First-principles data

Formula; Symmetry; experiment; Theory; Remark; Result
B11 TiAu; P4/nmm; TiAu (Pm-3m): volume 17.23 Å³/atom (diffraction); r2SCAN+D3; -; V/N 16.5 Å3/atom
orthorhombic InVO4; -; -; rev-vdW-DF2; -; "C33 139 GPa; C44 44.0 GPa; C66 33.7 GPa"
Li2GeO3; Cmc21; refractive index 1.73 (orthorhombic, at 589 nm, single value); HSE06; of the electrons alone, at long wavelengths; "refractive index 1.66; optical anisotropy Δn 0.0314"
wurtzite ZnS; -; shear modulus 33.3 GPa (single crystal), Young's modulus 87.3 GPa (single crystal), Poisson's ratio 0.31 (single crystal), C11 131.2 GPa, C12 60 GPa (wurtzite (2H), single crystal, 298 K), C13 50.9 GPa; BLYP; -; "isotropic shear modulus 32.3 GPa; polycrystalline Young's modulus E 82.1 GPa; polycrystalline Poisson's ratio ν 0.272; C11 106 GPa; C12 42.5 GPa; C13 30.3 GPa"